First-principles data

Nb was studied in PBE, where its bulk modulus B equals 168 GPa. Measurements on Nb (Im-3m) find a bulk modulus of 171 GPa (isothermal, diamond anvil cell XRD). TaV3C4 (space group Pm-3m) was studied in MACE-MPA-0 (machine-learned potential), where its bulk modulus B equals 324 GPa. In2Ga2SbAs3 (space group R3m) was studied in PET-OMat-S (machine-learned potential), where its bulk modulus B equals 47 GPa. Within PBEsol, LiZnPTe4 (space group I-4) is found to have a bulk modulus B of 20 GPa. Within MACE-MPA-0 (machine-learned potential), Al3PAs2 (space group P3m1) is found to have a bulk modulus B of 88 GPa. Within PBE+D3(BJ), InGaS2 (space group R3m) is found to have a bulk modulus B of 32 GPa. Within MACE-MPA-0 (machine-learned potential), L21 Co2FeGa is found to have a bulk modulus B of 210 GPa. Within PBEsol, SnO2 (space group P42/nmc) (keeping the ZrO2 lattice) is found to have a bulk modulus B of 217 GPa. Experimentally, unstrained SnO2 (P42/mnm) has a bulk modulus of 212.3 GPa (single crystal, 298 K, ultrasonic pulse superposition). Sr2AlNbO6 (space group P4/mmm) was studied in PBEsol, where its bulk modulus B equals 177 GPa. Within PET-MAD-S 1.6 (machine-learned potential), rocksalt NbC (space group Fm-3m) is found to have a bulk modulus B of 213 GPa. Experimentally, it has a bulk modulus of 296 GPa. Within WC, TiN is found to have a bulk modulus B of 294 GPa. Experimentally, it has a bulk modulus of 325 GPa (cubic). LaSc2AlN4 (space group P2/m) was studied in PET-OMAD-S (machine-learned potential), where its bulk modulus B equals 158 GPa.